## tetragonal Li2WPd9 (P4/mmm)
hybrid DFT (HSE06) results
V/N: 14.6 Å3/atom

## Sn3Ge13 (Cm), neutral Sn vacancy (site 1 of 3), 48-atom cell
DFT (PBEsol) results
density of states within about 0.4 eV of the Fermi energy: 0.164 states/eV per atom

## orthorhombic BeZn2S3(010) surface (Imm2), 11.0 Å slab
DFT-LDA results
E_vac − E_CBM: 3.49 eV

## Co (Fm-3m), Hf substituting for Co, 3.7% Hf
DFT (r2SCAN) results
a-axis length: 3.550 angstrom
average nearest-neighbor distance at the 12-coordinate dopant site: 2.584 angstrom
volumetric strain based on volume per atom: 3.082 %

## LuCo3B2 (P6/mmm)
DFT-LDA results
density of states within about 0.4 eV of the Fermi energy: 0.603 states/eV per atom

## tetragonal ThAsS (P4/nmm)
SG4 results
remark: doubtful
density of states within about 0.4 eV of the Fermi energy: 0.407 states/eV per atom

## tetragonal La2Mo2O7 (I4_1/amd)
optB88-vdW results
density of states within about 0.4 eV of the Fermi energy: 0.319 states/eV per atom
spin polarization around the Fermi energy: 84.32 %
highest spin magnetic moment among all atomic sites: 1.653 Bohr magnetons

## 2H-MoSe2
DFT (PBEsol) results
calculated widest band gap in the vicinity of the Fermi level: 0.831 eV
calculated highest occupied to lowest unoccupied eigenvalue gap: 0.831 eV
observed: band gap = 1.1 eV (indirect)

## hexagonal Sc3SnN2 (P6_3/mmc), neutral native Sn interstitial, simulation box of 36 atoms
DFT-LDA results
density of states within about 0.4 eV of the Fermi energy: 0.283 states/eV per atom

## orthorhombic Au3Al2(100) surface (Pnma), 11.9 Å slab
r2SCAN+D4 results
density of states within about 0.2 eV of the Fermi energy: 0.325 states/eV per atom

## tetragonal PdNi2Ge2Si (P4mm), neutral vacant Ge site (next to 4 Ni, 4 Pd and 1 Si), 24 atoms per supercell, pure elements as reference
optPBE-vdW results
remark: doubtful: it includes the strain energy of another functional's geometry
E_form: -0.44 eV

## rhombohedral ZrSHBr (R3m)
r2SCAN+D3(BJ) results
effective mass of electrons: 0.92 m_e

## MgSb2F8, two-dimensional structure
HSE12s results
calculated widest band gap in the vicinity of the Fermi level: 6.672 eV
calculated highest occupied to lowest unoccupied eigenvalue gap: 6.672 eV

## monoclinic Sr2RuZnO6 (C2/m), substitutional Na on the Sr site, site fraction 1/8
DFT (r2SCAN) results
remark: doubtful: two programs disagree under PBEsol
density of states within about 0.4 eV of the Fermi energy: 0.332 states/eV per atom
spin polarization around the Fermi energy: 95.50 %
total magnetization of the cell: 7 Bohr magnetons

## tetragonal Zr8CN7 (P4/mmm), neutral vacant N site (site 4 of 4), simulation box of 32 atoms
HISS results
density of states within about 0.4 eV of the Fermi energy: 0.264 states/eV per atom

## rhombohedral Au2SnSb(11-20) surface (R-3m), 8.1 Å slab
hybrid DFT (HSE06) results
density of states within about 0.2 eV of the Fermi energy: 0.404 states/eV per atom

## orthorhombic YNi3Zn2 (Cmmm)
SCAN+rVV10 results
density of states within about 0.4 eV of the Fermi energy: 0.587 states/eV per atom

## monoclinic SnPt3S8 (P2/m), two-dimensional structure, 3-layer-thick film
DFT-LDA results
calculated band gap: 1.23 eV

## monoclinic Bi3Te2Se2(110) surface (C2/m), 8.3 Å slab
DFT (r2SCAN) results
mean nearest-neighbour (NN) spacing: 2.829 angstrom
slab thickness between the outermost nuclei: 6.819 angstrom
shortest nearest-neighbor distance: 2.686 angstrom

## cubic perovskite BaZrO3
hybrid DFT (HSE06) results
calculated widest band gap in the vicinity of the Fermi level: 4.690 eV
calculated highest occupied to lowest unoccupied eigenvalue gap: 4.690 eV
observed: band gap = 4.74 eV (cubic perovskite, UV-visible transmittance)

## monoclinic FrK2AgAu2Bi2 (C2/m)
DFT (r2SCAN) results
K_0: 19 GPa

## orthorhombic AgInHfS4 (Imma), substitutional Ge on the In site, site fraction 1/4
DFT-LDA results
remark: doubtful: it includes the strain energy of another functional's geometry
substitution energy: 0.92 eV

## rhombohedral ordered Sn0.2Ge0.8S0.4Se0.6(11-20) surface (R3m), 7.8 Å slab
DFT (PBEsol) results
remark: doubtful: the cells may differ in a second way, such as a distortion that only some of them made, so their differences needn't come from the stated change
ionization potential (IP): 4.84 eV

## tetragonal IrPt4Ni5 (P4/mmm)
DFT (PBEsol) results
V/N: 12.7 Å3/atom

## In8PAs7 (Pmm2), Se substituting for As (site 5 of 5), 1 in 14
MS-B86bl results
remark: doubtful: it includes the strain energy of another functional's geometry
substitution energy: 0.05 eV

## monoclinic ordered GeS0.5Te0.5 (Cc), neutral interstitial O, 32 atoms per supercell, pure elements as reference
DFT (PBEsol) results
E_form: -1.01 eV

## monoclinic ordered Mg0.25Cd0.5Zn0.25O (Cm), neutral vacant Cd site (site 4 of 4), simulation box of 32 atoms
DFT-LDA results
total magnetization of the cell: 2 Bohr magnetons
highest spin magnetic moment among all atomic sites: 0.386 Bohr magnetons

## Cu7Zn (Fm-3m), neutral Cu vacancy (next to 10 Cu and 2 Zn), 32-atom cell
HSE12s results
density of states within about 0.4 eV of the Fermi energy: 0.225 states/eV per atom

## chalcopyrite CuGaSe2 (I-42d)
PBE0 results
V/N: 22.1 Å3/atom
observed: volume = 21.76 Å³/atom (293 K, diffraction)

## PdSnSe3 (C2/m)
CAM-B3LYP results
calculated widest band gap in the vicinity of the Fermi level: 3.767 eV
calculated highest occupied to lowest unoccupied eigenvalue gap: 3.767 eV

## tetragonal Hf2Sn(001) surface (I4/mmm), 9.6 Å slab
vdW-DF-C09 results
density of states within about 0.2 eV of the Fermi energy: 1.443 states/eV per atom

## monoclinic CaAl2O4 (P2_1/m), substitutional H on the O site (site 3 of 4), site fraction 1/16
RS-DDH results
calculated widest band gap in the vicinity of the Fermi level: 5.584 eV
calculated highest occupied to lowest unoccupied eigenvalue gap: 2.406 eV
total magnetization of the cell: 1 Bohr magnetons
highest spin magnetic moment among all atomic sites: 0.080 Bohr magnetons